{"compound": "Ba4Hf3O10", "space_group": "I4/mmm", "method": "DFT-HSE06", "calculated smallest direct gap [eV]": 5.29, "mass density [g/cm3]": 7.88, "E_compound − E_competing phases [meV/atom]": 0}
{"compound": "Li₂Cd₂O₃", "space_group": "R-3m", "method": "DFT-HSE06", "calculated smallest direct gap [eV]": 2.46}
{"compound": "PbSb2O6-type CaSb₂O₆", "method": "DFT-r2SCAN", "calculated smallest direct gap [eV]": 4.01}
{"compound": "orthorhombic SrZrO₃", "space_group": "Pnma", "method": "DFT-HSE06", "calculated smallest direct gap [eV]": 5.34, "calculated band gap in the presence of spin-orbit coupling [eV]": 5.31}
{"compound": "Sr₂Ca₂As₂O", "space_group": "I4/mmm", "method": "DFT-HSE06", "calculated smallest direct gap [eV]": 1.77}
{"compound": "BaSiP₂", "space_group": "C2/c", "method": "DFT-HSE06", "calculated smallest direct gap [eV]": 1.42, "mass density [g/cm3]": 3.83, "E_compound − E_competing phases [meV/atom]": -12}
{"compound": "InS", "space_group": "Pnnm", "method": "DFT-HSE06", "calculated smallest direct gap [eV]": 2.54, "observed": "smallest direct gap = 2.58 eV (orthorhombic, single crystal, 10 K, optical absorption)"}
{"compound": "CuTaF6", "space_group": "R-3", "method": "DFT-HSE06", "calculated smallest direct gap [eV]": 2.78}
{"compound": "BaMg₂O₃", "space_group": "Immm", "method": "DFT-HSE06", "calculated smallest direct gap [eV]": 4.93, "calculated band gap in the presence of spin-orbit coupling [eV]": 4.71}
{"compound": "orthorhombic CaHfO3", "space_group": "Pnma", "method": "DFT-HSE06", "calculated smallest direct gap [eV]": 6.15}
{"compound": "AgAl₃As₂Te₂", "space_group": "P-4m2", "method": "DFT-HSE06", "calculated smallest direct gap [eV]": 1.66, "calculated band gap in the presence of spin-orbit coupling [eV]": 1.50}
{"compound": "CuGaMo₂O₈", "space_group": "C2/c", "method": "DFT-HSE06", "calculated smallest direct gap [eV]": 1.43, "calculated band gap in the presence of spin-orbit coupling [eV]": 1.20}